{"compound": "LiBeGe", "space_group": "F-43m, no. 216", "method": "r²SCAN", "total magnetic moment per atom [μ_B/atom]": 0.00}
{"compound": "Ba₂MgMoO₆", "space_group": "Fm-3m, no. 225", "system": "gap: G0W0, wavelength: 589, thickness: 500", "expt.": "band gap 2.7 eV (powder, diffuse reflectance)", "method": "G₀W₀@r²SCAN", "computed G0W0 band gap used for the scissor correction of the spectrum [eV]": 3.80}
{"compound": "OsPS", "space_group": "P2₁/c, no. 14", "method": "r²SCAN", "E_form [eV/atom]": -0.57}
{"compound": "HgZrAs2O8", "space_group": "I-4", "system": "temperature: 300", "method": "Boltzmann equation in PET-MAD (on a structure that the potential relaxed and DFT didn't)", "mean lattice thermal conductivity κL at 300 K (BTE, machine learning potential) [W/m-K]": 4.80, "lattice thermal conductivity along the most conductive direction at 300 K from the Boltzmann transport equation with a machine-learned potential [W/m-K]": 5.70, "smallest eigenvalue of κ_lat (ML potential, phonon BTE, T = 300 K) [W/m-K]": 2.90, "κL anisotropy (max/min) at 300 K from the phonon BTE with an ML potential": 1.95, "average isotopically pure lattice thermal conductivity at 300 K (BTE, machine-learning potential) [W/m-K]": 4.80, "mean frequency-normalised phonon linewidth at 300 K from MLIP-based Boltzmann transport [%]": 1.5}